ordered Co₂Ge₀.₅Si₀.₅ [Pmn2₁, orthorhombic] was studied in the RPA on the volume (on r2SCAN's orbitals), where its volume by the RPA equals 11.25 Å³ per atom.
As measured, NaBO2 (R-3c) has a volume of 11.08 Å³/atom (diffraction). Within the RPA on the volume (on PBEsol's orbitals), NaBO₂ [I4̄2d, tetragonal] is found to have a volume by the RPA of 8.44 Å³ per atom.
Ta2NiH3 [Cc] was studied in the RPA on the volume (on r2SCAN's orbitals), where its volume by the RPA equals 8.79 Å³ per atom.
MgB₁₂H₉ [C2/m, monoclinic] was studied in the RPA on the volume (on r2SCAN's orbitals), where its volume by the RPA equals 9.06 Å³ per atom.
Within the RPA on the volume (on r2SCAN's orbitals), Al3O4(OH) [Cc] is found to have a volume by the RPA of 7.93 Å³ per atom.
Within the RPA on the volume (on r2SCAN's orbitals), Tl₂RaGeTe₄ [I4̄2m, tetragonal] is found to have a volume by the RPA of 35.57 Å³ per atom.
Within the RPA on the volume (on r2SCAN's orbitals), BaNiH₄ [Cmcm, orthorhombic] is found to have a volume by the RPA of 11.38 Å³ per atom.
Na4MgWO6 [C2/c] was studied in the RPA on the volume (on PBEsol's orbitals), where its volume by the RPA equals 11.35 Å³ per atom.
KGaSiO₄ [P31c, trigonal] was studied in the RPA on the volume (on r2SCAN's orbitals), where its volume by the RPA equals 14.71 Å³ per atom.
Fr₂SbH [Cmcm, orthorhombic] was studied in the RPA on the volume (on r2SCAN's orbitals), where its volume by the RPA equals 39.55 Å³ per atom.
CaCo₂AlSi₂ [Pmm2, orthorhombic] was studied in the RPA on the volume (on r2SCAN's orbitals), where its volume by the RPA equals 15.46 Å³ per atom.
CoAlB3O7(OH) [Cmce] was studied in the RPA on the volume (on r2SCAN's orbitals), where its volume by the RPA equals 7.08 Å³ per atom.
Within the RPA on the volume (on r2SCAN's orbitals), SrTh₂H₆ [Immm, orthorhombic] is found to have a volume by the RPA of 13.92 Å³ per atom.
La₅Al₁₂ [I4̄m2, tetragonal] was studied in the RPA on the volume (on r2SCAN's orbitals), where its volume by the RPA equals 23.87 Å³ per atom.